First-principles data

crystal, symmetry, case, method, remark, result, measured
AgBi₂Cu₄Ni, "Pm, monoclinic", -, DFT (LDA), -, average volume per atom 15.8 A^3/atom, -
C46H26Br6N8O12, P-1, -, rVV10, -, d_max from C to its first coordination shell 1.562 Å, -
Cu₂LiP₂Yb, "P3̄m1, trigonal", -, DFT-PBEsol, -, arithmetic mean of the Voigt and Reuss shear moduli 59.98 GPa; Hill Young's modulus EH 149.4 GPa; c11 223.6 GPa; c12 63.60 GPa; c13 44.43 GPa; c33 149.4 GPa, -
B₂MoNb, "Amm2, orthorhombic", -, DFT-HSE06, -, calculated energy gap 0.00 eV, -
aluminium monosulfide, "P6₃/mmc, hexagonal", -, rev-vdW-DF2, -, calculated density 2.248 g/cm3; mean nearest-neighbor separation 2.321 Å; a-axis lattice constant 3.569 Å; c 15.81 Å; average distance from the Al site to its 4 nearest neighbors 2.388 Å, -
PdY₈, "P6̄2m, hexagonal", "biaxial ε∥ = -1.6%, (0001) plane", MEAM (force field), -, average volume per atom 30.3 A^3/atom, -
SrAl2, P6/mmm, -, DFT-PBEsol, -, compression modulus 35 GPa, -
Sc3Zn4, I4/mmm, -, MACE-MPA-0 (machine-learned potential), without LO-TO splitting, maximum zone-center phonon frequency (no LO-TO splitting) 174 cm^-1, -
Au₂PdY₄Zn, "R3̄m, rhombohedral", -, HISS+SOC, -, average volume per atom 22.7 A^3/atom, -
CuPdRh₆, "C2/m, monoclinic", "biaxial ε∥ = +1.5%, (001) plane", DFT-r2SCAN, -, d_max from Pd to its first coordination shell 2.734 Å; lattice strain perpendicular to the (001) planes -1.303 %, -
PrMnTiSn2, I-4m2, -, PBEsol+DMFT, -, maximum long-time d-shell magnetic moment in the paramagnetic phase 2.854 μ_B; largest instantaneous d-electron local moment 3.225 μ_B, -
AgHf₂N₃, "P3̄m1, trigonal", -, DFT-PBEsol, -, average electron effective mass 0.61 m0, -
MgS₂Sc₂Se₂, "C2, monoclinic", -, DFT-PBEsol, -, directional harmonic mean hole mass ⟨1/mh*⟩⁻¹ 2.017 m0; arithmetic mean of the Voigt and Reuss shear moduli 7.53 GPa; Hill Young's modulus EH 20.48 GPa; Poisson's ratio (Voigt–Reuss–Hill average) 0.360; longitudinal sound speed in the polycrystalline material 3.402 km/s, -
Tl-2212 (Ba₂CaCu₂O₈Tl₂), -, under an applied pressure of 12 GPa, DFT-r2SCAN, -, density of states within about 0.4 eV of the Fermi energy 0.145 states/eV per atom, -
BN₂Sc, "R3m, rhombohedral", -, QSGW, -, calculated energy gap 4.21 eV, -
Al₂In₄Sr₃, "C2/m, monoclinic", -, DFT-PBEsol, -, compression modulus 39 GPa, -
CoFe₂Ni₃, "P2/m, monoclinic", -, optPBE-vdW, -, net magnetic moment μ 1.48 μ_B/atom, -
Lu2Pt2O7, Fd-3m, -, DFT-r2SCAN, -, calculated smallest direct gap 2.356 eV, -
HfRuBr6, P-31m, on the lattice of HfRuI6, B1WC, -, calculated smallest direct gap 2.940 eV, -
CH₈N₄O₄S, "P1̄, triclinic", -, HSE06+D3(BJ), doubtful, directional harmonic mean hole mass ⟨1/mh*⟩⁻¹ 4.297 m0, -
FeSbTe, P21/c, +1.5% uniaxial strain along [100], PET-OMAD-S (machine-learned potential), -, average volume per atom 20.0 A^3/atom, -
CoIrRhV, "Pmmm, orthorhombic", -, MACE-MPA-0 (machine-learned potential), -, softest optical mode frequency at q = 0 (negative if unstable) 116.2 cm^-1, -
C₃H₃BrO₂, "Cmc2₁, orthorhombic", under an applied pressure of 2 GPa, r2SCAN+D3(BJ), -, directional harmonic mean hole mass ⟨1/mh*⟩⁻¹ 3.335 m0; median energy of optical transitions 8.684 eV, -
Ru4Pd4Ni, I4/mmm, +2% uniaxial strain along [001], AM05, -, density of states within about 0.2 eV of the Fermi energy 1.513 states/eV per atom, -
CsIO₆Pd, "P312, trigonal", -, SevenNet-l3i5 (machine-learned potential), -, c44 8.49 GPa; Poisson's ratio (Voigt–Reuss–Hill average) 0.319; longitudinal sound speed in the polycrystalline material 3.646 km/s; transverse sound velocity vt of the polycrystalline aggregate 1.879 km/s; ΘD (elastic) 237.1 K, -
MgMn₂S₂Se₄Zn₃, "Cm, monoclinic", -, DFT-PBEsol, -, directional harmonic mean hole mass ⟨1/mh*⟩⁻¹ 0.331 m0; maximum local spin moment 4.221 μ_B, -
Ba₂Ni₃Pt, "R3̄m, rhombohedral", uniaxially strained by +1% along [0001], DFT-PBEsol, -, average volume per atom 18.0 A^3/atom, -
Mg₂Pd₃Pt, "Cmmm, orthorhombic", -, DFT-PBEsol, -, density of states within about 0.2 eV of the Fermi energy 0.473 states/eV per atom; arithmetic mean of the Voigt and Reuss shear moduli 53.73 GPa; Hill Young's modulus EH 143.3 GPa; Poisson's ratio (Voigt–Reuss–Hill average) 0.334; longitudinal sound speed in the polycrystalline material 4.578 km/s; transverse sound velocity vt of the polycrystalline aggregate 2.288 km/s, -
AlB6As7, R3, -, HSE06+BSE, -, 589 nm refractive index with excitonic contributions included 3.442, -
AlIrNbNi, "P4₂/mmc, tetragonal", -, PET-OMat-S (machine-learned potential), -, c11 324.5 GPa; c12 107.4 GPa; c13 148.8 GPa; c33 307.3 GPa; c44 73.18 GPa, -
NiB, Cmcm, -, PET-MAD-S 1.6 (machine-learned potential), -, average volume per atom 7.9 A^3/atom, volume = 8.02 Å³/atom (diffraction)
Se₄Ti₃, "C2/m, monoclinic", strained +2.4% in shear between [010] and [001], DFT-PBEsol, doubtful, net magnetic moment μ 0.03 μ_B/atom, -